Simulation summary

compound  space group  system  method  remark  volume [Å³/atom]  measured
CdS  P42/mnm  -  Stillinger-Weber (force field)  -  27.3  CdS (F-43m): volume 24.81 Å³/atom (diffraction)
full-Heusler CrCo2Al  -  biaxial ε_∥ = +2%, (001) plane  DFT-PBEsol  -  11.4  -
rhombohedral Sr2LaTaO6  R-3, No. 148  -  MS1  -  15.4  -
monoclinic Ge3SiC4  Pm, No. 6  -  DFT-PBEsol  -  12.0  -
monoclinic Mg2Cd4SeSTe4  C2, No. 5  -  DFT-r2SCAN  -  28.4  -
monoclinic CsLiCdO2  C2/m, No. 12  -  DFT-r2SCAN  -  17.4  -
LaSF  P-6m2  -  DFT (LDA)  -  18.7  LaSF (P4/nmm): volume 18.96 Å³/atom (diffraction)
rock-salt NbC  Fm-3m  +1% biaxial strain in the (110) plane  r2SCAN+D3(BJ)  -  11.3  unstrained NbC (Fm-3m): volume 11.16 Å³/atom (diffraction)
quartz (SiO2)  P3_221, No. 154  -  DFT-HSE06  -  13.0  volume 12.62 Å³/atom (diffraction)
rhombohedral In3GaS3Se3  R3, No. 146  biaxial ε_∥ = -1%, (0001) plane  HSE12  -  22.4  -
rhombohedral Cd8S6SeTe  R3m, No. 160  -  DFT-r2SCAN  -  26.9  -
hexagonal LuTlSSe  P-6m2, No. 187  -  DFT (LDA)  -  24.3  -
orthorhombic Ga5Sn  Cmmm, No. 65  -  DFT-PBEsol  -  19.4  -
rhombohedral ScAuS2  R3m, No. 160  -  DFT-PBEsol  -  19.8  -
orthorhombic Hg2SSe  Pmn2_1, No. 31  -  DFT-r2SCAN  -  27.7  -
monoclinic AlNb2W3  P2/m, No. 10  -  SG4  -  16.1  -
InGa3P4  P3m1  -  PET-MAD-S 1.6 (machine-learned potential)  -  21.6  -
monoclinic ScGa2Zr3N6  C2/m, No. 12  -  DFT-r2SCAN  -  11.4  -
stannite Cu2CdGeSe4  I-42m, No. 121  -  BEEF-vdW  -  24.6  -
RhCu2Ga  P4/mmm  -  BLYP  -  13.9  -
tetragonal BaYNO  P4/mmm, No. 123  -  TPSS  -  18.1  -
MgHg4S4Se  R3m  -  r2SCAN+D3(BJ)  -  25.6  -
trigonal Co2Ge2Si  P-3m1, No. 164  -  DFT-HSE06  -  12.6  -
cinnabar (HgS)  P3_221, No. 154  biaxial ε_∥ = +0.8%, (11-20) plane  DFT (LDA)  -  22.2  unstrained HgS (P3221): volume 23.55 Å³/atom (diffraction)
CaZn7O8  P3m1  +0.75% biaxial strain in the (10-10) plane  rigid-ion Morse (force field)  -  12.4  -
tetragonal Cs2SrCdBi2  P-4m2, No. 115  -  DFT-HSE06  -  44.1  -
monoclinic Co4AgRuAl4  P2/m, No. 10  -  DFT-r2SCAN  doubtful  13.3  -
monoclinic CoAsO4  C2/m, No. 12  under an applied pressure of 6 GPa  r2SCAN+D3(BJ)  -  9.4  -
HfPdCuGe2  I-4m2  -  DFT-HSE06  -  16.0  -
orthorhombic RbNa2H3  Immm, No. 71  +1.5% uniaxial deformation along [001]  PET-MAD-S 1.6 (machine-learned potential)  -  18.1  -
orthorhombic ScPtNiZn  F222, No. 22  -  HISS  -  14.6  -
Cd5Hg2S6Se  Imm2  -2% uniaxial strain along [100]  Stillinger-Weber (force field)  -  25.1  -